Calculated properties

HfZrTiNi4As3P in Pm, monoclinic, (001)-plane biaxial strain: +1% by GGA-PBEsol → mean atomic volume 15 Å3/atom
HgZn7S7Se in P3m1 by GGA-PBEsol (remark: doubtful: the gap is so narrow that the bands may be inverted) → electron effective mass m* 0.10 m_e
NaMgAsI6 in P312 by GGA-PBEsol (remark: without LO-TO splitting) → highest-frequency Γ mode without LO–TO splitting 230 cm^-1
CsPbCl3 in Pm-3m, on the lattice of CsPbBr3 by r²SCAN → electron effective mass m* 0.34 m_e
SrCaAu2Ga2 in P-3m1, trigonal, uniaxial strain ∥ [0001]: -3% by OFR2 (remark: doubtful: the k-mesh, or the interpolation on it, may be too coarse) → density of states within about 0.2 eV of the Fermi energy 0.531 states/eV per atom
Heusler FeCo2Ge in Fm-3m by PBEsol+SOC → computed band-gap energy 0.0 eV
ordered TaTe1.25S0.75 in Cm, monoclinic by PET-OMat-S (machine-learned potential) (remark: doubtful: it includes the strain energy of another functional's geometry) → ΔEf -0.6 eV atom⁻¹
Fe5Pb in P4/mmm, tetragonal by GGA-PBEsol → polycrystalline transverse sound velocity 2.087 km/s, ΘD (elastic) 294.0 K
MgLaNi2Sn2 in P-3m1 by HSE06 (remark: doubtful: it includes the strain energy of another functional's geometry) → ΔEf -0.6 eV atom⁻¹
TiWGe in P4/nmm by LDA → density of states within about 0.2 eV of the Fermi energy 0.751 states/eV per atom
C2H8FN4O4P in Cc, monoclinic, pressurized to 4.5 GPa by rVV10 (remark: doubtful: the cell isn't fully relaxed) → mean atomic volume 8 Å3/atom; vs experiment: C2H8FN4O4P (Cc) at ambient pressure: volume = 9.40 Å³/atom (120 K, diffraction)
Al7NP6 in I-4m2 by GGA-PBEsol → ΔEf -0.6 eV atom⁻¹
C12H4Cl4S4 in P2_1/c, monoclinic, pressurized to 2 GPa by r2SCAN+D3(BJ) → a-axis length 3.856 angstrom, b-axis length 13.61 angstrom, lattice constant c 12.04 angstrom, density ρ 2.202 g/cc, average nearest-neighbour interatomic distance 1.405 angstrom, smallest first-neighbour distance of carbon 1.079 angstrom; vs experiment: C12H4Cl4S4 (P21/c): a = 4.289, b = 13.968, c = 11.991 Å (single crystal, 123.1 K, single-crystal X-ray diffraction, on the paper's own axes)
Sr2CoWO6 in Fm-3m, +0.8% biaxial strain in the (001) plane by GGA-PBEsol → computed band-gap energy 0.0 eV
Sc2InTe in R-3m, rhombohedral by GGA-PBEsol → mean atomic volume 24 Å3/atom
ZrHfCrC in P-6m2, hexagonal by MS0 → total magnetic moment per atom 0.3 μB/atom
Cr3Fe2Pt in P3m1, trigonal by SCAN (remark: doubtful) → computed band-gap energy 0.0 eV
Cs2MnF5 in P4/mmm, +1.5% biaxial strain in the (001) plane, other dimensions held by HSE06 (remark: not the ground state) → total magnetic moment per atom 0.5 μB/atom
V2Co4PtGeSi4 in I4mm, tetragonal, pressurized to 10 GPa by GGA-PBEsol → density of states within about 0.4 eV of the Fermi energy 0.654 states/eV per atom, largest local magnetic moment (spin contribution) 0.000 μB
Al4NP2Sb in Amm2 by BEEF-vdW → ΔEf -0.3 eV atom⁻¹
CsCl-type ScSb by GGA-PBEsol → ΔEf -0.7 eV atom⁻¹; vs experiment: ScSb (Fm-3m): formation enthalpy = -224 kJ/mol (298 K, direct synthesis calorimetry)
CrMn2Pt in Fm-3m, cubic by GGA-PBEsol (remark: doubtful) → total magnetic moment per atom 1.4 μB/atom
MnFe4Co4Ni in P4mm, tetragonal by GGA-PBEsol → a-axis length 2.450 angstrom, lattice constant c 17.54 angstrom, density ρ 9.033 g/cc, average nearest-neighbour interatomic distance 2.435 angstrom
LaAu3Al2 in P6/mmm, hexagonal by r2SCAN+rVV10 (remark: doubtful: it includes the strain energy of another functional's geometry) → ΔEf -0.6 eV atom⁻¹